Simulation summary

ReMo3S8 (space group Imm2) was studied in PBE+D3(BJ), where its volume equals 17.2 Å³ per atom.
When unstrained SiC (6H, P63mc) is measured, the hole mass is 1 m_e. carborundum (space group P-6m2) (+2% uniaxial strain along [1-100]) was studied in rev-vdW-DF2, where its hole mass (harmonic mean over directions) equals 0.726 m_e, its energy relative to the unstrained cell equals 7.883 meV/atom and its uniaxial stress, positive in tension equals 9.200 GPa.
As measured, ZnSe0.5Te0.5 (alloy, F-43m) has a band gap of 2.3 eV. Zn2SeTe (space group R3m) was studied in WC, where its calculated band gap equals 0.35 eV.
magnesium silicon diphosphide (space group P3m1) was studied in r2SCAN meta-GGA (remark: without LO-TO splitting), where its highest zone-center phonon frequency equals 563 cm⁻¹.
Within DFT (PBE), gamma-TiFeH2 (space group Cmmm) is found to have a density of states within about 0.4 eV of the Fermi level of 0.562 states/eV per atom and a largest spin moment on one atom of 1.192 μB.
A nanosheet of bismuth trisulfide was studied in HSE06@PBE, where its calculated smallest direct gap equals 2.016 eV.
Mo2SeTe3 (space group P3m1) (-1.5% biaxial strain in the (0001) plane) was studied in CHGNet 0.3.0+D3(BJ) (machine-learned potential), where its energy relative to the unstrained cell equals 5.150 meV/atom and its mean in-plane stress, positive in tension equals -2.321 GPa.
Within DFT (PBEsol), ordered PbZr0.5Ti0.5O3 (space group Pmm2) is found to have a formation energy of -2.48 eV per atom.
Within DFT-LDA, ordered PbCd2Se1.5Te1.5 (space group P3m1) is found to have a calculated smallest direct gap of 0.490 eV.
Within DFT (PBE), ordered Sn0.5Si0.5O2 (space group C2) (-3% biaxial strain in the (001) plane) is found to have a longest distance from Si to its first shell of neighbours of 1.644 Å and a strain normal to the (001) plane of 1.272 %.
Within DFT (PBE), VNbCB (space group R3m) (on the lattice of VNbCN) (remark: doubtful: the average over energy may be far from the value at the Fermi level itself, and can even change the other way) is found to have a density of states within about 0.2 eV of the Fermi level of 0.454 states/eV per atom.
LaMnSbO6 (space group P-31c) was studied in PBE+U, where its net magnetic moment equals 0.33 μB per atom.
Within DFT (PBE), Ge2Sc2Te5 (space group Cm) is found to have a volume of 29.5 Å³ per atom.
In experiments on ZnSiO3 (phase not stated), the formation enthalpy is -1260 kJ/mol (298 K). ilmenite-type zinc metasilicate was studied in DFT (PBE), where its formation energy equals -2.11 eV per atom.
Within DFT (PBEsol), CoZnCr4O8 (space group F-43m) is found to have a volume of 10.2 Å³ per atom.
Within PET-OMat-S (machine-learned potential), Sn6SSe3Te2 (space group C2/m) (+2.4% biaxial strain in the (001) plane) is found to have an energy relative to the unstrained cell of 6.253 meV/atom and a mean in-plane stress, positive in tension of 1.442 GPa.
Within GW (G0W0 from PBE), ordered ScIn0.5Al0.5O3 (space group R3) is found to have a calculated band gap of 5.42 eV.
Within PET-MAD-S 1.6+D3(BJ) (machine-learned potential), SnSi6C7 (space group R3m) (-1.2% uniaxial strain along [0001]) is found to have a volume of 10.9 Å³ per atom.
A sheet of ScBiSb2Te6 (+1% biaxial strain in its plane) was studied in DFT (PBEsol) (remark: doubtful), where its electron affinity equals 4.11 eV.
MgCuO2 (space group P3m1) (P3m1 order with 38% unlike pairs) was studied in PBE+U (remark: doubtful), where its largest spin moment on one atom equals 0.747 μB.
ordered Cd0.25Zn0.75Te (space group Cm) (-2.25% biaxial strain in the (001) plane) was studied in WC, where its volume equals 29.5 Å³ per atom.
Ba2ZrNbO6 (space group P4/mmm) was studied in DFT-LDA, where its density of states within about 0.2 eV of the Fermi level equals 0.226 states/eV per atom.
In the lab, unstrained LiIO3 (P63) shows a volume of 13.44 Å³/atom (diffraction). Within PW91, LiIO3 (space group P63) (-1% biaxial strain in the (0001) plane) is found to have a volume of 13.2 Å³ per atom.
Y3TaO7 (space group Cmcm) (at 16 GPa) was studied in DFT (PBEsol), where its lattice constant a equals 7.124 Å, its lattice constant b equals 10.17 Å, its lattice constant c equals 7.281 Å, its density equals 7.044 g/cm³, its mean distance to the nearest neighbour equals 2.048 Å and its shortest distance from O to its first shell of neighbours equals 1.944 Å.
Within r2SCAN meta-GGA, Hf3ZrTi2N6 (space group P-1) (+0.8% biaxial strain in the (001) plane) is found to have a calculated band gap of 0.00 eV.
NbWTe4 (space group P-6m2) was studied in rVV10, where its volume equals 27.4 Å³ per atom.
TmMnP2 (space group P4/nmm) was studied in DFT (PBE), where its lattice constant a equals 3.665 Å and its lattice constant c equals 9.612 Å.
Experimentally, Pt3Zn (Pm-3m) has a volume of 14.75 Å³/atom (diffraction). Within AM05, Cu3Au-type Pt3Zn is found to have a volume of 14.4 Å³ per atom.
Ag2CuAl (space group I-4m2) was studied in AM05, where its volume equals 14.8 Å³ per atom.
FeVO4 (space group Cmcm) (+1.5% shear strain between [001] and [010]) was studied in r2SCAN meta-GGA (remark: not the ground state), where its mean distance to the nearest neighbour equals 1.755 Å, its shortest distance from V to its first shell of neighbours equals 1.668 Å and its longest distance from V to its first shell of neighbours equals 1.778 Å.
Within PBE0, ordered Ba0.5Ca0.5TiO3 (space group Fm-3m) (-1.5% biaxial strain in the (111) plane) is found to have a calculated band gap of 3.99 eV.
CoZrH3 (space group Cmcm) (no spin) was studied in vdW-DF2, where its density of states within about 0.2 eV of the Fermi level equals 0.593 states/eV per atom and its energy relative to the ferromagnetic start equals 45.93 meV per Co atom.